First-principles data

We ran r2SCAN on CoMnCTe (Pmn21) and found that its magnetic moment per atom is 0.63 μ_B/atom.

When Be2ZnBr6 (beryllium zinc bromide) (C222) is calculated with PBEsol, the formation energy from the elements is -0.98 eV/atom.

We ran SevenNet-l3i5 (machine-learned potential) on intermetallic CoCu3 (Pmmm) and found that its compression modulus is 191 GPa.

When HfRu2TiO8 (Pm) (at 8 GPa) is calculated with r2SCAN, the a is 4.602 Å, the b lattice parameter is 3.086 Å, the c lattice constant is 8.982 Å, the mass density is 7.246 g cm⁻³, the mean nearest-neighbour distance is 1.941 Å and the average distance from the Ru site to its 6 nearest neighbors is 1.957 Å.

We ran revPBE on Mg3CdO4 (Cm) (at 6 GPa) and found that its calculated Eg is 1.62 eV.

When NbTaS2Se2 (P3m1) ((0001) in-plane biaxial strain of -3%) is calculated with PBE, the density of states within about 0.2 eV of the Fermi energy is 0.830 states/eV per atom.

We ran r2SCAN on cubic calcium titanium oxide and found that its effective mass of electrons is 0.58 m₀.

When iron platinum (Pm-3m) (keeping the FeCo lattice) is calculated with PBE, the density of states within about 0.2 eV of the Fermi energy is 1.318 states/eV per atom, the avg. Fermi velocity vF is 3.666 10⁵ m/s, the spin polarization ratio near the Fermi energy is -43.57 % and the maximum site-projected spin moment is 2.464 μB. When unstrained FePt (CuAuI type, P4/mmm) is measured, the ordered moment is 2.8 μB (for Fe, 300 K, atomically ordered).

We ran rev-vdW-DF2 on nisbite (nickel diantimonide) ((010) in-plane biaxial strain of +1.6%) and found that its density of states within about 0.2 eV of the Fermi energy is 0.453 states/eV per atom, its E(ε) − E(0) is 5.828 meV atom⁻¹ and its mean in-plane stress σ∥ (positive = tensile) is 2.589 GPa.

We ran r2SCAN on rock-salt LaS (Fm-3m) and found that its atomic volume is 25.6 Å³ per atom. In the lab, it shows a volume of 25.08 Å³/atom (diffraction).

When wurtzite cuprous chloride ((0001) in-plane biaxial strain of -3%) is calculated with GFN1-xTB (tight binding), the E(ε) − E(0) is 8.330 meV atom⁻¹ and the mean in-plane stress σ∥ (positive = tensile) is -2.071 GPa.

We ran WC on TaNb2B2 (tantalum niobium boride) (P4/mbm) and found that its density of states within about 0.2 eV of the Fermi energy is 0.274 states/eV per atom.

When Hg6SSe4Te (P3m1) is calculated with HSE03, the calculated Eg is 0.00 eV.

We ran LDA on ScIn2Sb2As (P-6m2) and found that its atomic volume is 32.3 Å³ per atom.

We ran PBEsol on SnSiO4 (P21) and found that its atomic volume is 14.7 Å³ per atom.

We ran revPBE+D3 on chalcopyrite magnesium silicon arsenide and found that its atomic volume is 23.5 Å³ per atom.

When Sc4C2TeSe (R3m) is calculated with r2SCAN+D3(BJ), the formation energy from the elements is -0.76 eV/atom.

When InGaSb2 (indium gallium antimonide) (P3m1) (uniaxial ε_[11-20] = +2%, ε⊥ = 0) is calculated with PBEsol, the mean nearest-neighbour distance is 2.709 Å, the shortest center-to-vertex distance in the Sb coordination polyhedron is 2.669 Å and the longest Sb bond length in the first coordination shell is 2.835 Å.

When a 2D slab of MoReSe4 (molybdenum rhenium selenide) is calculated with WC, the density of states within about 0.2 eV of the Fermi energy is 0.472 states/eV per atom.

When SnSi7 (tin silicide) (Pm) ((001) in-plane biaxial strain of +1%, no out-of-plane cell relaxation) is calculated with GFN1-xTB (tight binding), the E(ε) − E(0) is 2.649 meV atom⁻¹ and the mean in-plane stress σ∥ (positive = tensile) is 1.813 GPa.

We ran r2SCAN on SrAuAs (strontium gold arsenide) (P63/mmc) ((10-10) in-plane biaxial strain of -3%) (remark: doubtful: the k-mesh, or the interpolation on it, may be too coarse) and found that its minimum optical phonon frequency ω_min at the Γ point (imaginary modes negative) is 54.69 1/cm.

When pyrochlore bismuth pyrostannate is calculated with SevenNet-l3i5 (machine-learned potential), the atomic volume is 14.1 Å³ per atom.

When hafnia (P42/mnm) (keeping the TiO2 lattice) is calculated with PBEsol, the minimum optical phonon frequency ω_min at the Γ point (imaginary modes negative) is -220.7 1/cm.

When Cu2SiO4 (I-42m) is calculated with PBEsol+U (remark: not the ground state), the maximum site-projected spin moment is 0.728 μB.

We ran PBE on a sheet of Ge2NBr and found that its calculated lowest direct bandgap is 1.153 eV.

When Cd2SSe (P-4m2) is calculated with PBE, the orientationally averaged effective hole mass (harmonic average) is 0.209 m₀.

When CoFe (Pm-3m) (+1% uniaxial strain along [111]) is calculated with rSCAN, the magnetic moment per atom is 2.41 μ_B/atom. As measured, unstrained CoFe (CuZn type, Pm-3m) has a saturation moment per atom of 2.35 μB (0 K, ordered state).

We ran PBE+D3(BJ) on ReSSe (P63mc) and found that its atomic volume is 17.8 Å³ per atom.

When intermetallic Fe6PtNi (P4/mmm) is calculated with PET-OMat-S (machine-learned potential) (remark: doubtful: it relaxed to a cell whose proportions differ from the given one's by over 8%; without LO-TO splitting), the highest phonon wavenumber at q = 0 (without LO–TO splitting) is 289 1/cm.

When Nb2CPb (P63/mmc) is calculated with PET-OMat-S (machine-learned potential), the atomic volume is 16.7 Å³ per atom.

When TaNbP2 (tantalum niobium phosphide) (P-6m2) ((0001) in-plane biaxial strain of +0.75%) is calculated with PBEsol+SOC, the avg. Fermi velocity vF is 3.364 10⁵ m/s.

We ran PET-OMat-S (machine-learned potential) on GaAlN2 (gallium aluminum nitride) (P3m1) ((0001) in-plane biaxial strain of +2%) and found that its E(ε) − E(0) is 11.40 meV atom⁻¹ and its mean in-plane stress σ∥ (positive = tensile) is 7.881 GPa.